DFT results

At the PBEsol level, TiSiO4 in F-43m shows a shear modulus (Hill average) of 25.51 GPa, a Young's modulus (Hill average) of 71.31 GPa, an elastic constant C11 of 138.6 GPa, an elastic constant C12 of 104.6 GPa and an elastic constant C44 of 33.54 GPa. At the PET-OMAD-S+D3(BJ) (machine-learned potential) level, MgZn2O3 in Cmc21 (-1% biaxial strain in the (010) plane) shows a volume of 11.5 Å³ per atom. According to PBEsol, MgO2Zn in R3m, no. 160 (under biaxial strain of -2.25% in the (10-10) plane) has a lowest optical phonon at the zone centre (negative if imaginary) of 107.5 cm⁻¹. At the HSE06@PBE level, Al3GaO6 in R3 shows a calculated smallest direct gap of 6.340 eV. In the lab, Al3GaO6 (alloy, R-3c) shows a band gap of 7.88 eV (film, XPS energy-loss onset). According to PBEsol, CuAu-ordered AsGa2Sb (under biaxial strain of +2.25% in the (100) plane) has a volume of 26.6 Å³ per atom. At the PBE level, wurtzite MgS in P63mc shows a shear modulus (Hill average) of 19.56 GPa, a Young's modulus (Hill average) of 52.54 GPa, an elastic constant C11 of 84.67 GPa, an elastic constant C12 of 46.39 GPa and an elastic constant C13 of 39.89 GPa. At the rev-vdW-DF2 level, Ge4SSe3 in Pm (-0.8% biaxial strain in the (001) plane) shows a volume of 22.5 Å³ per atom. According to AM05, CsW2N6 in Fd-3m has a density of states within about 0.4 eV of the Fermi level of 1.007 states/eV per atom. According to PET-OMat-S (machine-learned potential), Ge2PbS5Si in Cm, no. 8 has a formation energy of -0.28 eV per atom. According to GLLB-SC, CdS4Zn3 in P-43m, no. 215 has an electron effective mass of 0.20 electron masses. According to SevenNet-0 (machine-learned potential), F2O2PrY in R3m, no. 160 has a shear modulus (Hill average) of 54.04 GPa, a Young's modulus (Hill average) of 140.5 GPa, an elastic constant C11 of 193.8 GPa, an elastic constant C12 of 88.62 GPa, an elastic constant C13 of 80.12 GPa and an elastic constant C33 of 172.1 GPa. At the PBE level, Ni3Pt in Pm-3m, no. 221 (fixed MnNi3 cell) shows a density of states within about 0.2 eV of the Fermi level of 1.555 states/eV per atom, a spin polarisation near the Fermi level of -53.22 % and a largest spin moment on one atom of 0.576 μB.